DFT results

GGA-PBE gives AuNi3Ag2Sn2 (space group Pmm2) a volume per atom of 16.0 A^3/atom. MACE-MPA-0 (machine-learned potential) predicts that Mg2ZnO3 (space group Pmmm) has a volume per atom of 9.8 A^3/atom. GGA-PBEsol gives HfTiWN3 (space group P3m1) a volume per atom of 10.2 A^3/atom. EAM (force field) gives CoPd (space group R-3m) a volume per atom of 13.2 A^3/atom. MACE-MPA-0 (machine-learned potential) gives Sr2TiFeO6 (space group Fm-3m) a volume per atom of 12.4 A^3/atom. PET-OMat-S (machine-learned potential) predicts that CoSn2 (space group I4/mcm) has a volume per atom of 18.6 A^3/atom. Experiment gives CoSn2 (I4/mcm) a volume of 18.42 Å³/atom (diffraction). revPBE+D3(BJ) gives cinnabar (HgS) ((0001) in-plane biaxial strain of -2%) a volume per atom of 22.3 A^3/atom. When unstrained HgS (P3221) is measured, the volume is 23.55 Å³/atom (diffraction). GGA-PBEsol gives AlGaNAs (space group R3m) a volume per atom of 17.9 A^3/atom.